According to r²SCAN, CuPd4In (space group Cmmm) has a density of states within about 0.2 eV of the Fermi level of 0.360 states/eV per atom, a shear modulus (Hill average) of 48.46 GPa, a Young's modulus (Hill average) of 132.2 GPa, a Poisson's ratio (Hill average) of 0.364, a longitudinal speed of sound in a polycrystal of 4.527 km/s and a transverse speed of sound in a polycrystal of 2.093 km/s.
According to HSE06+D3(BJ), HfZrTiTe6 (hafnium zirconium titanium telluride) (space group Cm) (uniaxially strained by +2% along [010]) has a density of states within about 0.2 eV of the Fermi level of 0.155 states/eV per atom.
According to LAK, the Sc-Rh-Pd compound Sc5RhPd4 (space group P4/mmm) ((100) in-plane biaxial strain of +2%) has a density of states within about 0.2 eV of the Fermi level of 0.571 states/eV per atom.
At the AM05 level, CdSe (space group Fm-3m) (-0.75% uniaxial strain along [001]) shows a density of states within about 0.2 eV of the Fermi level of 0.309 states/eV per atom, a mean Fermi velocity of 4.108 10⁵ m/s, an energy relative to the unstrained cell of 0.420 meV/atom and a uniaxial stress, positive in tension of -0.711 GPa.
According to PBEsol+SOC, MnCoGe (manganese cobalt germanide) (space group P6_3/mmc) has a density of states within about 0.2 eV of the Fermi level of 0.764 states/eV per atom, a largest spin moment on one atom of 2.445 μB and a largest orbital moment on one atom, in size of 0.021 μB. In experiments on MnCoGe (P63/mmc), the ordered moment is 2.4 μB (hexagonal Ni2In-type, for Mn, NMR).
According to r²SCAN, the Zr-Cr-Rh compound Zr2CrRh (space group Cmmm) has a density of states within about 0.2 eV of the Fermi level of 0.872 states/eV per atom, a spin polarisation near the Fermi level of -43.36 % and a largest spin moment on one atom of 2.071 μB.
According to PBEsol, Au2PBi (space group I-42d) has a density of states within about 0.2 eV of the Fermi level of 0.480 states/eV per atom.
At the r²SCAN level, the Zr-Ag-Ni-In compound Zr2AgNi3In2 (space group P-4m2) (uniaxially strained by -1.5% along [001]) shows a density of states within about 0.2 eV of the Fermi level of 0.634 states/eV per atom, an energy relative to the unstrained cell of 0.581 meV/atom and a uniaxial stress, positive in tension of -0.940 GPa.
According to r²SCAN, Ag2MoBr6 (silver molybdenum bromide) (space group R-3) has a density of states within about 0.2 eV of the Fermi level of 0.556 states/eV per atom, a spin polarisation near the Fermi level of 96.34 % and a largest spin moment on one atom of 2.134 μB.
According to LDA, the Ag-Cu compound AgCu (space group P4/mmm) has a density of states within about 0.2 eV of the Fermi level of 0.275 states/eV per atom.
At the optB88-vdW level, the Sr-Mg-Au-Al compound SrMg2Au2Al2 (space group R-3m) shows a density of states within about 0.2 eV of the Fermi level of 0.528 states/eV per atom.
At the MS-PBEl level, Zn2GaMg (space group Pmma) (+1% uniaxial strain along [001]) shows a density of states within about 0.2 eV of the Fermi level of 0.308 states/eV per atom.
At the r²SCAN level, Hf3AuCu2Zn3 (space group P-62m) shows a density of states within about 0.2 eV of the Fermi level of 0.540 states/eV per atom.
At the MS-B86bl level, SrMoPO2 (space group P4/mmm) (under 4 GPa) shows a density of states within about 0.2 eV of the Fermi level of 0.307 states/eV per atom.
According to PBEsol, the Ti-Mo-Ni compound Ti2MoNi (space group P4/mmm) (lattice parameters set to Ti2MoPd values) has a density of states within about 0.2 eV of the Fermi level of 0.956 states/eV per atom and a mean Fermi velocity of 2.922 10⁵ m/s.
At the TM level, the Mn-Ga compound Mn5Ga (space group Cmmm) shows a density of states within about 0.2 eV of the Fermi level of 0.869 states/eV per atom, a spin polarisation near the Fermi level of 42.35 % and a largest spin moment on one atom of 2.737 μB.